DFT results

We ran DFT (PBE) on AlHO₂ [Pnma, orthorhombic] (at the lattice parameters of HGaO₂) and found that its me* is 0.37 m_e.
We ran Tersoff (force field) on 2H-GeSi (+3.6% biaxial strain parallel to (0001)) (remark: without LO-TO splitting) and found that its highest-frequency Γ mode without LO–TO splitting is 429 cm⁻¹. Measurements on Si0.5Ge0.5 (diamond-type random alloy, Fd-3m) find a highest zone-centre phonon of 490 cm⁻¹ (film, 300 K, Raman scattering).
When AlAs₂Ga₂Sb [P3m1, trigonal] (+1% biaxial strain parallel to (101̄0)) is calculated with PET-MAD-S 1.6 (machine-learned potential), the volume is 25.2 Å3/atom.
When Ag [Fm-3m] is calculated with rSCAN, the density of states N(E) averaged over approximately EF ± 0.2 eV is 0.257 states/eV per atom and the mean Fermi velocity ⟨vF⟩ is 14.71 10⁵ m/s.
We ran DFT (PBE) on HfN₅Zr₄ [R3̄m, rhombohedral] (uniaxial strain ε = +1.5% along [0001]) and found that its density of states N(E) averaged over approximately EF ± 0.2 eV is 0.347 states/eV per atom and its σ (uniaxial, tension positive) is 4.562 GPa.
We ran revTPSS on NPa [P6₃mc, hexagonal] and found that its density of states N(E) averaged over approximately EF ± 0.2 eV is 1.239 states/eV per atom, its mean Fermi velocity ⟨vF⟩ is 2.008 10⁵ m/s and its total energy with respect to the NaCl-type structure is 640.7 meV/atom.
When LaO₆Sc₂Y [R32, rhombohedral] is calculated with SevenNet-l3i5+D3(BJ) (machine-learned potential) (remark: without LO-TO splitting), the highest-frequency Γ mode without LO–TO splitting is 682 cm⁻¹.
We ran rev-vdW-DF2 on AgBiS₂ [P3m1, trigonal] and found that its length of lattice vector a is 4.618 angstrom, its unit cell dimension c is 6.025 angstrom, its ρ is 5.685 g cm⁻³ and its mean nearest-neighbour (NN) spacing is 2.558 angstrom. In the lab, AgBiS2 (phase not stated) shows a density of 7.02 g/cm³ (300 K, X-ray density).
We ran r2SCAN+D3(BJ) on CGa₂S [R3m, rhombohedral] and found that its me* is 0.33 m_e.
When PbCuO2 [P4/mmm] is calculated with DFT-LDA, the volume is 13.0 Å3/atom.
We ran WC on AgCu [P3m1, trigonal] and found that its calculated band gap is 0.00 eV.
When ClO₄PSn₂ [Ama2, orthorhombic] (-1.6% biaxial strain parallel to (001)) is calculated with PET-OMAD-S (machine-learned potential), the energy difference ΔE with respect to the unstrained lattice is 2.458 meV/atom and the mean in-plane normal stress in the tension-positive convention is -1.453 GPa.
When Al₂N₅Sc₂Y [R3m, rhombohedral] is calculated with DFT (PBE), the E_f is -1.45 eV/atom.
When Al₂NiRh [P4/mmm, tetragonal] is calculated with WC, the density of states N(E) averaged over approximately EF ± 0.2 eV is 0.440 states/eV per atom and the mean Fermi velocity ⟨vF⟩ is 4.497 10⁵ m/s.
We ran DFT (PBEsol) on Ca2CdNiO6 [P4/mmm] (on the lattice of Ca2MnNiO6) and found that its density of states N(E) averaged over approximately EF ± 0.2 eV is 0.650 states/eV per atom, its spin polarisation near the Fermi level is -54.21 % and its largest single-site spin moment (m_max) is 0.272 μB.
When a sheet of CdMnCl4 (+2% uniaxial strain in its plane, at right angles to a shortest lattice vector, other dimensions held) is calculated with DFT (PBE), the net magnetic moment μ is 0.83 μB/atom.
We ran AM05 on C₆Si₃Ta₂W [P3m1, trigonal] (remark: doubtful: it includes the strain energy of another functional's geometry) and found that its E_f is 0.15 eV/atom.
We ran DFT (PBEsol) on N₂SiZn [P3m1, trigonal] (+2.25% biaxial strain parallel to (0001)) and found that its energy difference ΔE with respect to the unstrained lattice is 12.54 meV/atom and its mean in-plane normal stress in the tension-positive convention is 8.326 GPa.
We ran PET-MAD-S 1.6+D3(BJ) (machine-learned potential) on Cd₂SSe [P4̄m2, tetragonal] and found that its frequency of the lowest Γ-point optical mode (negative values denote imaginary frequencies) is 44.54 cm⁻¹.
When Ta5NbN3 [Cm] (-1% biaxial strain in the (001) plane) is calculated with MACE-MPA-0 (machine-learned potential), the energy difference ΔE with respect to the unstrained lattice is 3.371 meV/atom and the mean in-plane normal stress in the tension-positive convention is -3.970 GPa.
We ran rev-vdW-DF2 on AlLa₂PtSn₂ [Imm2, orthorhombic] and found that its density of states N(E) averaged over approximately EF ± 0.2 eV is 0.665 states/eV per atom.
We ran DFT (PBE) on GeO₄Ti [Cmmm, orthorhombic] (at the lattice parameters of GeSiO₄) (remark: without LO-TO splitting) and found that its highest-frequency Γ mode without LO–TO splitting is 959 cm⁻¹.
We ran LDA (VWN) on CoMnNi₅Pt [Immm, orthorhombic] and found that its density of states N(E) averaged over approximately EF ± 0.4 eV is 1.328 states/eV per atom, its spin polarisation near the Fermi level is -35.36 % and its largest single-site spin moment (m_max) is 3.091 μB.
We ran r2SCAN meta-GGA on auricupride (AuCu₃) and found that its Poisson's ratio (Voigt–Reuss–Hill average) is 0.349, its polycrystalline P-wave velocity is 4.381 km/s, its polycrystalline transverse sound velocity is 2.109 km/s and its Debye temperature from elastic constants is 299.7 K. As measured, it has a Debye temperature of 284 K.